Computed values

Ta2WCN2 [Amm2] | r2SCAN meta-GGA | volume: 11.3 Å^3/atom
Gd2H4S [R-3m] | r2SCAN meta-GGA | volume: 12.3 Å^3/atom
KBaIr4Sb4 [Cmmm] | r2SCAN+rVV10 | volume: 24.5 Å^3/atom
Pt3Sn2Te2 [P-3m1] | r2SCAN+rVV10 | volume: 22.1 Å^3/atom
NaPb3S4 [Pm-3m] | r2SCAN meta-GGA | volume: 24.6 Å^3/atom
Hf2ZrTiH4 [Cmmm] | r2SCAN meta-GGA | volume: 12.0 Å^3/atom
Sc2Se2BrCl [Pmm2] | HSE06+D3 | volume: 24.6 Å^3/atom
YAu2Cl7 [P1], no spin | r2SCAN+D4 | volume: 26.9 Å^3/atom
PbAl3Te4 [P-3m1] | r2SCAN+rVV10 | volume: 33.1 Å^3/atom
CuNbOCl4 [C2] | r2SCAN+rVV10 | volume: 23.0 Å^3/atom
Ba2IrO4 [I4/mmm] | r2SCAN meta-GGA | volume: 15.4 Å^3/atom
In4TeSe5 [Pm] | r2SCAN+rVV10 | volume: 28.6 Å^3/atom
CsB3H8 [Fmm2] | r2SCAN meta-GGA | volume: 12.0 Å^3/atom [lab value: CsB3H8 (Ama2): volume 11.91 Å³/atom (diffraction)]
ZrP [R3m] | r2SCAN meta-GGA | volume: 18.7 Å^3/atom [lab value: ZrP (Fm-3m): volume 18.30 Å³/atom (diffraction)]
Hf3Zr3RuBi2 [P-62m] | r2SCAN meta-GGA | volume: 22.2 Å^3/atom
NiHfS2 [P3m1] | r2SCAN meta-GGA | volume: 16.7 Å^3/atom
hexagonal EuCl3 | r2SCAN+rVV10 | volume: 24.6 Å^3/atom
Li2MgSnSe4 [Pmn21] | r2SCAN+rVV10 | volume: 25.4 Å^3/atom
K2Se2 [Cmce] | r2SCAN+rVV10 | volume: 32.8 Å^3/atom
ZrRh [Pm-3m] | r2SCAN meta-GGA | volume: 17.7 Å^3/atom [lab value: volume 17.24 Å³/atom (diffraction)]
Cs2Au3Zn3 [P3m1] | r2SCAN meta-GGA | volume: 29.3 Å^3/atom
PtBeSi3 [P3m1] | r2SCAN meta-GGA | volume: 17.1 Å^3/atom
GeOCl2 [Cmc21] | r2SCAN meta-GGA | volume: 28.7 Å^3/atom
BaMg2Ge2 [I4/mmm] | r2SCAN meta-GGA | volume: 24.7 Å^3/atom [lab value: volume 24.71 Å³/atom (diffraction)]
NaLiTe [P4/nmm] | r2SCAN+rVV10 | volume: 24.6 Å^3/atom [lab value: NaLiTe (Pnma): volume 25.07 Å³/atom (diffraction)]
K2PdCl4 [P4/mmm] | r2SCAN+rVV10 | volume: 28.1 Å^3/atom [lab value: volume 28.77 Å³/atom (diffraction)]
Li5BaZn4 [R-3m] | r2SCAN meta-GGA | volume: 20.3 Å^3/atom
GeSb2Te4 [R3m] | r2SCAN+D4 | volume: 31.5 Å^3/atom
Sr2GaPb [Amm2] | r2SCAN meta-GGA | volume: 33.8 Å^3/atom
AlTi3N2 [P63/mmc] | r2SCAN meta-GGA | volume: 11.8 Å^3/atom
LuCoC2 [Amm2] | r2SCAN meta-GGA | volume: 11.3 Å^3/atom
PtGaSi [F-43m] | DFT (PBEsol) | volume: 16.6 Å^3/atom